* Zr₂PbC in P6₃/mmc: r2SCAN cell volume per atom 18.7 A^3/atom
* ordered Hf₀.₅Zr₁.₅V₂C₃N in Pm: HSE06 cell volume per atom 10.5 A^3/atom
* Zr₄FeAg in P4/mcc: PET-OMat-S (machine-learned potential) cell volume per atom 20.2 A^3/atom
* W₄Ir₃RhNi₁₆ in P-43m: PBEsol cell volume per atom 11.5 A^3/atom
* AgAu₇Sn₈Sb₈ in P1: PET-MAD-S 1.6 (machine-learned potential) cell volume per atom 25.5 A^3/atom
* ordered BeSn₀.₅Si₀.₅SbAs in P1: HSE06 cell volume per atom 23.1 A^3/atom
* ordered CdSe₀.₂₅S₀.₇₅ in Amm2: HSE06 cell volume per atom 27.7 A^3/atom
* Hf4Ru5Sn in P4/mmm: r2SCAN cell volume per atom 16.7 A^3/atom
* Sr₃In₄Ge₂ in C2/m: PET-OMAD-S (machine-learned potential) cell volume per atom 27.5 A^3/atom
* Ti₂AgAu₃ in Imma: PET-OMat-S (machine-learned potential) cell volume per atom 17.5 A^3/atom
* ordered Sr₀.₇₅Ca₀.₂₅ZrO₃ in P-42m: rigid-ion Morse (force field) cell volume per atom 13.9 A^3/atom
* Cd₆S₅Se in Cm: r2SCAN cell volume per atom 26.0 A^3/atom
* Ta₂CoSi₂ in Immm: mBEEF cell volume per atom 13.5 A^3/atom
* BiSb₃S₃Te₃ in Pm: r2SCAN+D3(BJ) cell volume per atom 30.0 A^3/atom
* ordered Ba₀.₂₅Sr₀.₇₅S in P4/mmm: HSE06 cell volume per atom 29.0 A^3/atom
* ordered Ta₀.₅Nb₁.₅Ga in Amm2: PBEsol cell volume per atom 16.7 A^3/atom
* half-Heusler TiCoAs: LDA cell volume per atom 13.8 A^3/atom
* MoFe₂Pt₃ in P4/mmm: EAM (force field) cell volume per atom 13.8 A^3/atom
* tetragonal SrSnO3 in I4/mcm: MACE-MPA-0 (machine-learned potential) cell volume per atom 13.7 A^3/atom; vs observed: SrSnO3 (Pnma): volume = 13.13 Å³/atom (diffraction)
* trigonal Na₃InCl₆: HSE06 cell volume per atom 26.3 A^3/atom
* Mn2CoBi3S6 in C2/m: HISS (remark: doubtful) cell volume per atom 21.7 A^3/atom
* Au₆InSb in P-6m2: MS1 cell volume per atom 18.3 A^3/atom
* Cu3AgO4 in Fmmm: r2SCAN cell volume per atom 11.7 A^3/atom
* Pt₃PdSe₈ in R-3m: r2SCAN+D3(BJ) cell volume per atom 22.4 A^3/atom